| compound | symmetry | functional | result | experimental value |
|---|---|---|---|---|
| YMnO3 | P63cm | rVV10 | volume 12.7 Å³/atom | volume 12.37 Å³/atom (180 K, diffraction) |
| rhombohedral Sc3CrO6 (scandium chromium oxide) | R-3, no. 148 | optB88-vdW | spin moment of Cr 2.39 μB | - |
| cryolite-type potassium hexafluoroyttrate | P2_1/c, no. 14 | PBE0 | computed least direct gap 9.47 eV | - |
| delafossite palladium cobaltate | - | DFT (r2SCAN) | isotropic shear modulus 96.6 GPa; isotropic Young's modulus 254 GPa; isotropic Poisson's ratio 0.315; elastic constant C11 351 GPa; elastic constant C12 132 GPa; elastic constant C13 140 GPa | - |
| C40 vanadium disilicide | - | DFT-PBEsol | volume 12.4 Å³/atom | volume 12.82 Å³/atom (diffraction) |
| USi3 | Pm-3m | vdW-DF2 | spin moment of U 0.00 μB | - |
| tetragonal Pt-Hg compound PtHg | P4/mmm, no. 123 | revTPSS | longitudinal speed of sound 3.59 km/s; transverse speed of sound 1.58 km/s; Debye temperature 205 K | PtHg (tetragonal, P4/mmm): Debye temperature 206 K (199Hg Mössbauer recoil-free fraction) |
| α-niobium dioxide | I4_1/a, no. 88 | PET-MAD (a learned potential that was trained on r²SCAN), at its own relaxed structure and not DFT's | volume 11.7 Å³/atom | volume 11.68 Å³/atom (diffraction) |